Compound, Space group, Case, Method, Remark, Result, lab value
Pd5AuSn3, P6_3/mcm, -, PET-OMAD-S (machine-learned potential), without LO-TO splitting, top optical phonon 217 cm-1, -
Ta4Pt5Pd, P4/mmm, uniaxial [100] strain of +3%, PET-OMAD-S (machine-learned potential), -, volume 15.9 Å³/atom, -
Co15AgSn4, P4/mmm, -, r2SCAN, doubtful; without LO-TO splitting, top optical phonon 246 cm-1, -
Ti3Pd5, P4/mmm, under an applied pressure of 20 GPa, PET-OMat-S (machine-learned potential), -, volume 14.2 Å³/atom, -
La2Pd2Tl, P4/mbm, under an applied pressure of 3 GPa, PBEsol, -, volume 23.2 Å³/atom, -
InScN2, P-3m1, -, HSE06, doubtful: it includes the strain energy of another functional's geometry, energy of formation -0.88 eV/atom, -
Ru6CoCu, Pm-3, -, PBEsol, -, reflectance at 589 nm 69.52 %; refractive index at 589 nm 2.663; refractive index at 193 nm 0.800; extinction coefficient at 193 nm 2.373, -
S, P2_1/c, (100)-plane biaxial strain: -1.2%, HSE06+D3(BJ), -, theoretical smallest direct gap 3.367 eV, -
Zn2GaPN4, I-4, -, PBEsol, -, lowest optical phonon at the zone centre (negative if imaginary) 170.2 cm⁻¹; mean electronic relative permittivity 5.505; long-wavelength refractive index (mean over directions) 2.346; birefringence (extraordinary less ordinary index) -0.013, -
In7NAs6, R3m, lattice parameters set to In7NP6 values, r2SCAN, -, density of states within about 0.4 eV of the Fermi level 0.056 states/eV per atom, -
Sb3Te4, P63/m, -, PBEsol, -, energy of formation 0.05 eV/atom, -
CH4N2S, P2_1/c, under an applied pressure of 4 GPa, r2SCAN+D3(BJ), -, volume 9.7 Å³/atom, CH4N2S (P21/c) at ambient pressure: volume = 11.88 Å³/atom (diffraction)